Simulation summary

Task: estimate the B3PW91 result for t-ZrO2.
Answer: theoretical minimum direct band gap 5.965 eV
Experimentally, ZrO2 (tetragonal, P42/nmc) has a smallest direct gap of 5.87 eV (film, nanostructure, 5 nm layers in Al2O3 nanolaminate, Al2O3 absorption subtracted, optical transmission and reflection).

Q: What does DFT-PBEsol give for CdMgSSe (P3m1) (+1% biaxial strain in the (11-20) plane)?
A: The theoretical minimum direct band gap is 1.191 eV.

Q: What does HSE06@PBE give for ZnPdP4 (No. 7)?
A: The theoretical minimum direct band gap is 1.418 eV.

Task: estimate the HSE06@PBE result for WZ InP.
Answer: theoretical minimum direct band gap 1.299 eV
When InP (P63mc) is measured, the band gap is 1.42 eV (nanostructure, 300 K, photoluminescence).

Q: What does DFT-PBE give for AlGaAsSb (No. 25) (remark: doubtful: the gap is so narrow that the bands may be crossed or inverted)?
A: The theoretical minimum direct band gap is 0.193 eV.

Task: estimate the HSE06@PBE result for TaBiPb2O6 (No. 38) (-0.5% biaxial strain in the (001) plane) (remark: doubtful: the step to a band edge, which was taken from another method's bands, may not hold here).
Answer: theoretical minimum direct band gap 2.761 eV

Q: What does HSE06@PBE give for Li3AgCl3Br (I4mm)?
A: The theoretical minimum direct band gap is 4.782 eV.

Q: What does DFT-PBEsol give for cubic AlLaO3 (on the lattice of YAlO3)?
A: The theoretical minimum direct band gap is 3.556 eV.
Measurements on unstrained AlLaO3 (perovskite, R-3c) find a band gap of 5.6 eV.

Q: What does DFT-PBE give for Sr2GaTaO6 (I4/m) (+0.5% biaxial strain in the (001) plane)?
A: The theoretical minimum direct band gap is 4.049 eV.

Q: What does PBE0@PBE give for Hf2YKS6 (No. 38)?
A: The theoretical minimum direct band gap is 2.913 eV.

Task: estimate the DFT-PBEsol result for Sc2GeSiO7 (Cm) (+0.8% biaxial strain in the (001) plane).
Answer: theoretical minimum direct band gap 4.605 eV

Q: What does PBE0 give for ordered Ge0.25Si0.75O2 (No. 81)?
A: The theoretical minimum direct band gap is 7.760 eV.

Q: What does WC give for ordered Mg0.5Hg0.5F2 (No. 65) (+1.6% biaxial strain in the (100) plane, other dimensions held)?
A: The theoretical minimum direct band gap is 2.220 eV.

Task: estimate the HSE03 result for YSc4BN6 (No. 156).
Answer: theoretical minimum direct band gap 2.371 eV

Task: estimate the GW (G₀W₀@PBE) result for GaS (No. 166).
Answer: theoretical minimum direct band gap 2.496 eV
As measured, GaS (3-layer polytype, R-3m) has a band gap of 2.55 eV (film, room-temperature photoluminescence).

Q: What does DFT-PBEsol give for InSc2Y2N5 (No. 107) (+2% biaxial strain in the (001) plane, other dimensions held)?
A: The theoretical minimum direct band gap is 0.282 eV.